Calculated properties

| Crystal | Symmetry | Case | Method | Remark | Theoretical energy gap [eV] | experimental value |
|---|---|---|---|---|---|---|
| SnYCsCl₆ | P312 | -0.75% biaxial strain parallel to (0001) | rVV10 | - | 3.82 | - |
| PtPd₂V | P4/mmm | -2.4% biaxial strain parallel to (100) | HISS | - | 0.00 | - |
| SnK₂H₆ | P-3m1 | - | DFT-PBEsol | - | 0.67 | - |
| ordered In₀.₅Al₀.₅O | P6₃/mmc | - | DFT-r2SCAN | - | 0.00 | - |
| ordered Ga₀.₅Al₀.₅As₀.₅Sb₀.₅ | R3m | -3% biaxial strain parallel to (0001) | DFT-PBEsol | - | 0.00 | - |
| Ca₃GeO | Imma | +0.75% biaxial strain parallel to (001) | DFT-HSE06 | - | 0.60 | Ca3GeO (Imma): optical gap 0.8 eV (from a Tauc plot for a direct gap, at room temperature, by diffuse reflectance, on a pressed powder) |
| A15 IrV₃ | - | +3.6% biaxial strain parallel to (111) | PBEsol+DMFT | - | 0.00 | unstrained IrV3 (A15, Pm-3n): band gap 0 eV (a metal, no gap) |
| In2AlGaTeSe3 | Cm | - | DFT-r2SCAN | - | 0.83 | - |
| SrCuPb | P63/mmc | - | DFT-HSE06 | doubtful: it relaxed to a cell whose proportions differ from the given one's by over 8% | 0.00 | - |
| ordered Ba₀.₅Sr₀.₅Ag₂ | Immm | - | HISS | - | 0.00 | - |
| LaAuO₂ | P6₃/mmc | - | DFT-HSE06 | - | 1.26 | - |
| YZrP | Fmmm | - | AM05 | - | 0.00 | - |
| ordered SrLuCuSe₁.₅S₁.₅ | Cm | uniaxial strain ε = +3% along [010] | DFT-HSE06 | - | 2.16 | - |
| Cd5S3Se2 | I-4m2 | - | DFT-HSE06 | - | 1.74 | - |
| Li2H6SO3 | Amm2 | - | HSE06+D3 | - | 4.32 | - |
| CdAg₂GeS₃Se | Cm | - | DFT-r2SCAN | - | 0.77 | - |
| Sc4S3 | R-3m | - | DFT-HSE06 | - | 0.00 | - |
| Zr2TiAu | P4/mmm | +0.8% biaxial strain in the (100) plane | DFT-HSE06 | - | 0.00 | - |
| Zn₂HfSb | I-4m2 | - | M06-SX | - | 0.00 | - |
| GaRu₃Sc₂ | Cmmm | using the Sc₂Ru₃Sn cell parameters | DFT-HSE06 | - | 0.00 | - |
| 27R-carborundum | - | +0.8% biaxial strain parallel to (0001) | vdW-DF2 | - | 2.49 | unstrained SiC (3C): band gap 2.3 eV (indirect; same value listed for 0 K and room temperature) |
| ScInN2 | R-3m | +0.8% biaxial strain in the (0001) plane | DFT-HSE06 | - | 3.11 | - |
| LaScTa2O8 | C2 | - | DFT-HSE06 | - | 5.34 | - |
| HgNaCsF₆ | P312 | - | DFT-r2SCAN | - | 0.00 | - |
| Bi₃In₃S₂Se₂Te₅ | Cm | - | MGGAC | - | 0.59 | - |
| MgBa₂S₃ | Immm | - | GLLB-SC | - | 4.36 | - |
| TiHf₂S₃ | P-62c | - | mBEEF | - | 0.00 | - |
| TiPbF₆ | Fm-3m | uniaxial strain ε = +3% along [001] | MGGAC | - | 4.28 | - |
| ullmannite-type IrSbSe | - | - | SCAN | - | 1.35 | - |
| GeSi₂ | P3m1 | - | GLLB-SC | - | 0.94 | - |
| Sn₂Sc₆C | Fm-3m | using the Sc₆Sn₂O cell parameters | HSE12 | - | 0.00 | - |
| NaAg3ZrTe4 | P-43m | - | DFT-HSE06 | - | 2.38 | - |